Calculated properties

[MS-PBEl] VGeO4 [I-4], [001] axis strained uniaxially by -3%: largest spin moment on one atom = 0.948 μB
[hybrid DFT (HSE06)] Cs2CaMnBr6 [P-3m1]: largest spin moment on one atom = 4.666 μB
[DFT (r2SCAN)] SrCu3O4 [Cmmm] (remark: doubtful): largest spin moment on one atom = 0.573 μB, density of states within about 0.4 eV of the Fermi level = 0.357 states/eV per atom
[r²SCAN+SOC] Li3CeBi2 [P-3m1], (10-10) biaxial strain, ε = -0.75%: largest spin moment on one atom = 1.012 μB, largest orbital moment on one atom, in size = 0.226 μB
[hybrid DFT (HSE06)] Sn2MnTe4 [C2/m] (remark: doubtful: it relaxed to a cell whose proportions differ from the given one's by over 8%): largest spin moment on one atom = 4.681 μB
[DFT (r2SCAN)] Ba2VO4 [I4/mmm], (100) biaxial strain, ε = +1%: largest spin moment on one atom = 0.850 μB, energy relative to the unstrained cell = 1.783 meV/atom, mean in-plane stress, positive in tension = 1.871 GPa
[hybrid DFT (HSE06)] Ba2IrZnO6 [Fm-3m], (001) biaxial strain, ε = +1% (remark: not the ground state): largest spin moment on one atom = 1.404 μB, energy relative to the unstrained cell = 1.326 meV/atom, mean in-plane stress, positive in tension = 1.573 GPa
[r²SCAN0] VCdBr4 [C2/m]: largest spin moment on one atom = 2.737 μB
[DFT (r2SCAN)] NaGaVO4 [I-4]: largest spin moment on one atom = 0.797 μB
[DFT (r2SCAN)] CsNdS2 [P63/mmc], -1.5% biaxial strain in the (0001) plane: largest spin moment on one atom = 3.004 μB, energy relative to the unstrained cell = 3.781 meV/atom, mean in-plane stress, positive in tension = -1.317 GPa
[DFT (r2SCAN)] BaNi2Si2O7 [I4/mmm] (remark: not the ground state): largest spin moment on one atom = 1.660 μB
[TASK] A-type Gd2O3: largest spin moment on one atom = 6.746 μB
[DFT (r2SCAN)] NiPSe3 [C2/m], (001) biaxial strain, ε = +1.2% (remark: not the ground state): largest spin moment on one atom = 1.373 μB
[r²SCAN+D3(BJ)] VSeBr [P21/m], at 2 GPa: largest spin moment on one atom = 1.946 μB
[PBEsol+SOC] SrGdO4 [Cm], on the lattice of SrLaO4: largest spin moment on one atom = 6.714 μB, largest orbital moment on one atom, in size = 0.010 μB
[PBEsol+SOC] NiWF6 [R-3]: largest spin moment on one atom = 1.413 μB, largest orbital moment on one atom, in size = 0.299 μB
[TASK] Mn2GeS4 [I-42m]: largest spin moment on one atom = 4.218 μB [measured: Mn2GeS4 (orthorhombic, Pnma): ordered moment 4.7 μB (for Mn, 4.2 K)]
[hybrid DFT (HSE06)] RbCrF6 [R-3]: largest spin moment on one atom = 0.899 μB
[SCAN+rVV10] MnCr2Se4 [P-1], (001) biaxial strain, ε = -3%: largest spin moment on one atom = 4.175 μB
[hybrid DFT (HSE06)] InMnGaF6 [P312], -3% biaxial strain in the (0001) plane: largest spin moment on one atom = 4.450 μB, energy relative to the unstrained cell = 9.155 meV/atom, mean in-plane stress, positive in tension = -2.855 GPa
[PBEsol+SOC] Gd2Si2O7 [C2/m], at 20 GPa: largest spin moment on one atom = 6.733 μB, largest orbital moment on one atom, in size = 0.016 μB
[hybrid DFT (HSE06)] VInSbF6 [P3], (0001) biaxial strain, ε = -1%: largest spin moment on one atom = 2.694 μB
[r²SCAN+rVV10] InFeB2O6 [R-3], [11-20] axis strained uniaxially by +2% (remark: not the ground state): largest spin moment on one atom = 4.129 μB
[hybrid DFT (HSE06)] Li3UO4 [I4/mmm]: largest spin moment on one atom = 1.075 μB
[optB88-vdW] trirutile-type NiTa2O6: largest spin moment on one atom = 1.556 μB [measured: ordered moment 1.93 μB (for Ni, at 2 K, by neutron diffraction, on a powder)]
[r²SCAN+rVV10] CsRbNiO2 [Cmcm]: largest spin moment on one atom = 1.312 μB, energy of mixing from Cs2NiO2 and Rb2NiO2 in the I4/mmm structure = 8.916 meV/atom
[r²SCAN+rVV10] Mg3NiO4 [Pm-3m], +3% uniaxial strain along [110]: largest spin moment on one atom = 1.575 μB, energy relative to the unstrained cell = 7.781 meV/atom, uniaxial stress, positive in tension = 8.937 GPa
[HSEsol] BaVO2 [R-3m] (remark: not the ground state): largest spin moment on one atom = 2.344 μB
[DFT (PBEsol)] SrRuTeO6 [P312]: largest spin moment on one atom = 1.232 μB
[DFT (PBEsol)] VMnGa2 [F-43m], at the lattice parameters of VMnAl2: largest spin moment on one atom = 0.000 μB
[r²SCAN+SOC] Cs2MoF5 [P4/mmm] (remark: not the ground state): largest spin moment on one atom = 2.553 μB, largest orbital moment on one atom, in size = 0.058 μB
[MGGAC] cubic MnZrF6: largest spin moment on one atom = 4.673 μB